{"compound": "PbS2Zn", "space_group": "P3m1", "system": "phosphorus-on-sulfur substitution (P_S) (site 4 of 4), 1 out of 16", "method": "HSE06+D3(BJ)", "computed maximum gap around the Fermi energy [eV]": 0.812, "computed E_gap (HOMO-LUMO) [eV]": 0.000}
{"compound": "ilmenite LiNbO3", "system": "boron-on-lithium substitution (B_Li), B doping level: 25%", "method": "r2SCAN-L", "remark": "doubtful: the cells may differ in a second way, such as a distortion that only some of them made, so their differences needn't come from the stated change", "computed maximum gap around the Fermi energy [eV]": 2.192, "computed E_gap (HOMO-LUMO) [eV]": 0.985, "experiment": "undoped LiNbO3 (R3c): optical gap = 3.68 eV (direct, stoichiometric composition)"}
{"compound": "Sr2FeAs2O6", "space_group": "C2/m", "system": "neutral Sr vacancy, 33-atom cell", "method": "HSE06", "remark": "doubtful: the result may owe much to the strain of another method's geometry", "computed maximum gap around the Fermi energy [eV]": 1.365, "computed E_gap (HOMO-LUMO) [eV]": 0.472}
{"compound": "CoCrMgS4", "space_group": "Imma", "method": "MN15", "computed maximum gap around the Fermi energy [eV]": 3.025, "computed E_gap (HOMO-LUMO) [eV]": 3.025, "largest local spin magnetic moment μ_spin [μB]": 3.181}
{"compound": "Al2As3Ga2P", "space_group": "Cm", "system": "neutral vacancy on the gallium sublattice (V_Ga) (site 3 of 3), cell size N_atoms = 32", "method": "MS0", "remark": "doubtful: the moment doesn't fit the electron count, so bands are partly filled on this k-mesh", "computed maximum gap around the Fermi energy [eV]": 1.278, "computed E_gap (HOMO-LUMO) [eV]": 0.000}
{"compound": "Br4KPdRb", "space_group": "Pmmm", "system": "neutral vacancy on the palladium sublattice (V_Pd), cell size N_atoms = 28", "method": "DD-r2SCANH", "remark": "doubtful", "computed maximum gap around the Fermi energy [eV]": 3.449}
{"compound": "Al6N5P", "space_group": "P31m", "system": "neutral vacancy on the nitrogen sublattice (V_N) (site 2 of 2), cell size N_atoms = 36", "method": "PBE0", "computed maximum gap around the Fermi energy [eV]": 2.003, "computed E_gap (HOMO-LUMO) [eV]": 1.449, "net spin magnetization integrated over the cell [μB]": 1, "largest local spin magnetic moment μ_spin [μB]": 0.081}
{"compound": "Bi3SbO7", "space_group": "P-1", "system": "Cd substituting for Bi (6-fold site), 1 in 12", "method": "HSE06", "computed maximum gap around the Fermi energy [eV]": 2.513, "computed E_gap (HOMO-LUMO) [eV]": 0.989, "net spin magnetization integrated over the cell [μB]": 1, "largest local spin magnetic moment μ_spin [μB]": 0.165, "experiment": "undoped Bi3SbO7 (P-1): band gap = 2.71 eV (powder, UV-vis diffuse reflectance)"}